Computed values

formula; symmetry; measured; method; result
FeAl2O4; Fd-3m; bulk modulus = 211 GPa; LAK; bulk modulus 205 GPa
Ba; Im-3m, No. 229; longitudinal speed of sound = 2080 m/s (bcc, 293 K), transverse speed of sound = 1160 m/s (W type (bcc)), Debye temperature = 110 K (approximate value); r2SCAN+D4; "longitudinal speed of sound 2.16 km/s; transverse speed of sound 1.30 km/s; Debye temperature 105 K"
aragonite-type PbCO3; -; volume = 13.50 Å³/atom (diffraction); r2SCANh; volume 13.4 Å³ per atom
VCuRb2S4; Fddd, No. 70; a = 5.448, b = 13.31, c = 23.431 Å (X-ray diffraction, on the paper's own axes); BLYP; "lattice constant a 5.561 Å; lattice constant b 14.064 Å; lattice constant c 24.676 Å"
D03-ordered AlFe3; -; a = 5.79 Å (295 K, room-temperature experimental value quoted from earlier work); PBE+D3; lattice constant a 5.683 Å
marshite (CuI); -; C11 = 45.1 GPa (sphalerite), C12 = 30.7 GPa (sphalerite); revPBE+D3; "isotropic shear modulus 13.5 GPa; isotropic Young's modulus 37.0 GPa; isotropic Poisson's ratio 0.373; elastic constant C11 58.2 GPa; elastic constant C12 43.5 GPa; elastic constant C13 43.5 GPa"
Sr-åkermanite (MgSr2Si2O7); P-421m, No. 113; a = 8.011, c = 5.164 Å (293 K, diffraction); r2SCAN+D3; "lattice constant a 7.984 Å; lattice constant c 5.141 Å"
hashemite (CrBaO4); -; formation enthalpy = -1428 kJ/mol (298 K); revPBE+D3; energy of formation -2.39 eV per atom